DFT results

Q: What does PBE+U give for Eu4Cu3In8Ga8 intermetallic in P4/mmm, No. 123?
A: The volume is 22.6 Å^3/atom.

Task: estimate the PBE result for NbW intermetallic in I4_1/amd, No. 141 (biaxial ε_∥ = -2%, (110) plane).
Answer: calculated E_gap 0.00 eV

Task: estimate the PBE result for a sheet of PdTiMoSe6 (-1.2% biaxial strain in its plane) (remark: doubtful).
Answer: work function 5.14 eV

Q: What does PBE+D3(BJ) give for ordered In0.25Ga0.75Te0.25Se0.75 in P3m1, No. 156 (remark: doubtful: the gap is so narrow that the bands may be inverted)?
A: The average electron effective mass is 0.07 m_e.

Q: What does PBEsol give for Ni2Cu in I4/mmm?
A: The density of states N(E) averaged over approximately E_F ± 0.2 eV is 1.810 states/eV per atom, the mean carrier speed at the Fermi energy is 1.910 10⁵ m/s, the spin polarization near E_F is -59.24 % and the largest local spin magnetic moment μ_spin is 0.440 Bohr magnetons.

Task: estimate the PBE result for rock salt InN in Fm-3m, No. 225.
Answer: density of states N(E) averaged over approximately E_F ± 0.2 eV 0.014 states/eV per atom, shear modulus (VRH average) 95.98 GPa, polycrystalline Young's modulus (Hill) 240.3 GPa, total energy per atom referenced to the wurtzite (B4) structure 221.2 meV per atom, Poisson's ratio (Voigt–Reuss–Hill average) 0.252 and longitudinal wave speed c_L in a polycrystal 5.921 km s⁻¹

Task: estimate the SevenNet-l3i5 (machine-learned potential) result for CoNiAl intermetallic in I4mm, No. 107 (uniaxial strain ∥ [110]: -1.5%) (remark: doubtful: it relaxed to a cell whose proportions differ from the given one's by over 8%).
Answer: energy relative to the unstrained structure 1.225 meV per atom and stress along the uniaxial loading direction (positive for tension) -2.262 GPa

Q: What does PBE give for ZrCo6Ge6 in P6/mmm?
A: The volume is 13.3 Å^3/atom.
As measured, ZrCo6Ge6 (P6/mmm) has a volume of 13.32 Å³/atom (diffraction).